When CdEuGeS₄ (space group Ama2, orthorhombic) is calculated with DFT-r2SCAN, the calculated band gap is 0.3 eV. In experiments on it, the band gap is 2.5 eV (orthorhombic).
When Cu₃MgO₆H₆Cl₂ (space group P3̄m1, trigonal) is calculated with r²SCAN+D4, the volume is 11 Å³ per atom. Measurements on Cu3MgO6H6Cl2 (P-3m1) find a volume of 10.88 Å³/atom (293 K, diffraction).
When MnP-type palladium monogermanide is calculated with r²SCAN+D3, the formation energy is -0.4 eV per atom.
We ran DFT-r2SCAN on BaMgF₄ (barium magnesium tetrafluoride) (space group Cmc2₁, orthorhombic) (remark: of the electrons alone, at long wavelengths) and found that its birefringence is 0.0281.
When huntite-type gadolinium ferroborate is calculated with DFT-PBEsol, the formation energy is -2.1 eV per atom.
When B2 CuSc (space group Pm3̄m, cubic) is calculated with PBE+D3, the volume is 16 Å³ per atom. In experiments on CuSc (Pm-3m), the volume is 17.26 Å³/atom (diffraction).
When GdPdBi (space group F-43m) is calculated with revPBE+D3, the spin moment of Gd is 6.96 μB.
When rock-salt PbSe (space group Fm-3m) is calculated with revTPSS, the elastic constant C33 is 132 GPa, the elastic constant C44 is 15.4 GPa and the elastic constant C66 is 15.4 GPa. Measurements on it find a C44 of 15.91 GPa (298 K).
We ran DFT-HSE06 on HoPO4 (space group I41/amd) and found that its highest phonon at Γ with LO-TO splitting is 1205 cm⁻¹.
When InZr₂C MAX phase is calculated with SCAN, the volume is 18 Å³ per atom.
When santarosaite (copper(II) metaborate) (single point on the r2SCAN geometry) is calculated with r²SCAN with independent particles and r²SCAN's gap, the electronic permittivity is 3.72.
When YAG (yttrium aluminium garnet) is calculated with PBE0, the volume is 11 Å³ per atom. In experiments on it, the volume is 10.83 Å³/atom (diffraction).
We ran BLYP on Ta₃N₅ (tritantalum pentanitride) (space group Cmcm, orthorhombic) (remark: without LO-TO splitting) and found that its highest zone-center phonon frequency is 845 cm⁻¹. In the lab, Ta3N5 (orthorhombic Ta3N5, Cmcm) shows a highest zone-centre phonon of 910 cm⁻¹ (film, 300 K, Raman spectroscopy).
When rutile-type cobalt difluoride is calculated with vdW-DF3-opt2, the lattice constant a is 4.644 Å and the lattice constant c is 3.221 Å. Measurements on it find a = 4.695, c = 3.18 Å (diffraction).
When matlockite-type lead bromide fluoride is calculated with optB86b-vdW, the formation energy is -1.7 eV per atom.
When zinc-blende copper monochloride is calculated with r²SCAN+D3, the lattice constant a is 5.321 Å. When CuCl (F-43m) is measured, a = 5.42 Å (ZnS type).
We ran DFT-PBE on Pb₂Pd (space group I4/mcm, tetragonal) and found that its formation energy is -0.2 eV per atom.
We ran PBE0 on MgBa₃Sb₂O₉ (space group P6₃/mmc, hexagonal) and found that its volume is 14 Å³ per atom. In experiments on it, the volume is 14.21 Å³/atom (diffraction).
When Pt (space group Fm-3m) is calculated with MS2, the isotropic shear modulus is 59.3 GPa, the isotropic Young's modulus is 167 GPa, the isotropic Poisson's ratio is 0.406, the elastic constant C11 is 361 GPa, the elastic constant C12 is 265 GPa and the elastic constant C13 is 265 GPa. Experimentally, it has a shear modulus of 64 GPa (fcc), a Young's modulus of 168 GPa (isotropic), a Poisson's ratio of 0.39 (fcc, 293 K), a C11 of 347 GPa (cubic, single crystal, 298 K) and a C12 of 250.7 GPa (cubic, single crystal).
When potassium tetrasilicate wadeite is calculated with revTPSS, the volume is 12 Å³ per atom. As measured, it has a volume of 12.00 Å³/atom (diffraction).
When wurtzite-derived Zn₂PN₃ is calculated with B3LYP, the calculated least direct gap is 5.20 eV.
When SrFe₁₂O₁₉ (SrM) (space group P6₃/mmc, hexagonal) is calculated with revPBE+D3 (remark: D3 may have made this false), the lattice constant a is 5.845 Å and the lattice constant c is 23.003 Å. When SrFe12O19 (P63/mmc) is measured, a = 5.864, c = 23.03 Å (M-type hexagonal ferrite).
When tetragonal thallium monosulfide (space group I4/mcm, tetragonal) is calculated with revPBE, the volume is 30 Å³ per atom. Measurements on TlS (I4/mcm) find a volume of 25.76 Å³/atom (diffraction).
We ran r²SCAN0 on B2 RuHf (space group Pm3̄m, cubic) and found that its volume is 17 Å³ per atom. Experimentally, it has a volume of 16.77 Å³/atom (diffraction).